DFT results

When In2Hf3 (space group R-3m) (under 1 GPa pressure) is calculated with SevenNet-0 (machine-learned potential), the average volume per atom is 21.9 Å³/atom.

We ran GGA-PBEsol on Na2SrSiTe4 (space group I222) (remark: without LO-TO splitting) and found that its highest optical phonon frequency at Γ is 343 1/cm.

When Bi2Se2Te (space group R3m) (+3% biaxial strain in the (0001) plane, other dimensions held) is calculated with HSE06+D3, the calculated lowest direct bandgap is 0.823 eV, the strain energy is 15.67 meV atom⁻¹ and the average in-plane stress (tensile positive) is 2.602 GPa. In experiments on unstrained Bi2Se2Te (alloy, R-3m), the band gap is 0.25 eV (ARPES at 10-80 K).

When Pt3V (space group Pm-3m) (under biaxial strain of +2% in the (001) plane) is calculated with GGA-PBEsol, the net spin moment is 0.32 Bohr magnetons per atom. Experimentally, unstrained Pt3V (Pm-3m) has a saturation moment per atom of 0.025 μB (4.2 K, high-field magnetization to 150 kOe).

We ran PET-OMat-S (machine-learned potential) on NiPt2Ti3Si3 (space group P3m1) and found that its ΔHf is -0.87 eV atom⁻¹.

When BaFe2As4O14 (space group C2/c) is calculated with GGA-PBEsol (remark: not the ground state), the average nearest-neighbor distance at the 4-coordinate As site is 1.705 angstrom.

We ran GGA-PBEsol on MgCu2-type Ni2Sc and found that its average volume per atom is 13.2 Å³/atom. Experiment gives Ni2Sc (Fd-3m) a volume of 13.84 Å³/atom (diffraction).

We ran r²SCAN on LaAsO4 (space group I41/amd) (under biaxial strain of -2% in the (001) plane) and found that its calculated bandgap energy is 4.79 eV.

When pyrochlore-type Zr2La2O7 (under biaxial strain of +1.2% in the (111) plane) is calculated with r²SCAN (remark: doubtful), the harmonic mean of the directional hole effective masses is 0.831 m_0.

We ran Stillinger-Weber (force field) on ZnHgSe2 (space group Cm) (+1.5% [11-20] uniaxial strain) and found that its average volume per atom is 25.4 Å³/atom.

When Ni3Co4Pt (space group P3m1) is calculated with PET-OMat-S (machine-learned potential), the min. optical phonon freq. at Γ (imag. as negative) is 44.03 1/cm.

When FeB (space group Pnma) (uudd state) is calculated with GGA-PBEsol, the calculated bandgap energy is 0.00 eV. In experiments on FeB (Pnma), the band gap is 0 eV (a metal, no gap).

We ran HSE06+D3 on C10H6In2F4N4 (space group C2/m) and found that its calculated lowest direct bandgap is 4.465 eV.

When AlInSe2 (space group I-42d) is calculated with HSE, the calculated lowest direct bandgap is 2.347 eV and the harmonic mean of the directional hole effective masses is 0.468 m_0.

We ran r²SCAN on LaHg2Cd (space group Fm-3m) (on the lattice of LaHg2Tl) and found that its B0 is 46 GPa.

When HfRb4S4 (space group I-42m) is calculated with LDA (remark: doubtful: it relaxed to a cell whose proportions differ from the given one's by over 8%; without LO-TO splitting), the highest optical phonon frequency at Γ is 367 1/cm.

We ran PET-OMAD-S (machine-learned potential) on Ga2InSc2N5 (space group P-1) (P-1 ordered phase, 56% dissimilar pairs) and found that its arithmetic mean of the Voigt and Reuss shear moduli is 114.8 GPa, its Young's modulus (Voigt–Reuss–Hill average) is 287.9 GPa, its highest phonon frequency at q = 0 for the cell used in the calculation is 626.9 1/cm, its energy relative to the C2/m ordering is -1.780 meV atom⁻¹, its νH is 0.254 and its polycrystalline longitudinal sound velocity is 7.407 km s⁻¹.

When SnSc6GeO4 (space group C2/m) is calculated with GGA-PBEsol, the average volume per atom is 13.9 Å³/atom.

We ran HSE06+D3(BJ) on C6Cl2N2S4 (space group P21/c) (under 4 GPa pressure) and found that its calculated bandgap energy is 0.92 eV.

When Fe2In (space group P-3m1) is calculated with r²SCAN, the polycrystalline longitudinal sound velocity is 4.885 km s⁻¹, the shear sound speed (polycrystalline) is 2.539 km s⁻¹ and the Debye temperature (elastic) is 345.4 K.

We ran HSE on LaRu2FeO6 (space group R3) (remark: doubtful) and found that its largest local spin magnetic moment μ_spin is 4.122 μB.

We ran GGA-PBEsol on AuFeCaSi2 (space group I-4m2) (remark: not the ground state) and found that its D(E) averaged from about 0.2 eV below to about 0.2 eV above EF is 0.743 states/eV per atom, its spin polarisation in the vicinity of the Fermi level is -24.92 % and its largest local spin magnetic moment μ_spin is 1.659 μB.

We ran r²SCAN on Ni3Co3Pd (space group R3m) and found that its average volume per atom is 11.4 Å³/atom.

When C9H5N (space group P-1) (under 1 GPa pressure) is calculated with r²SCAN+D3(BJ) (remark: without LO-TO splitting), the highest optical phonon frequency at Γ is 3220 1/cm.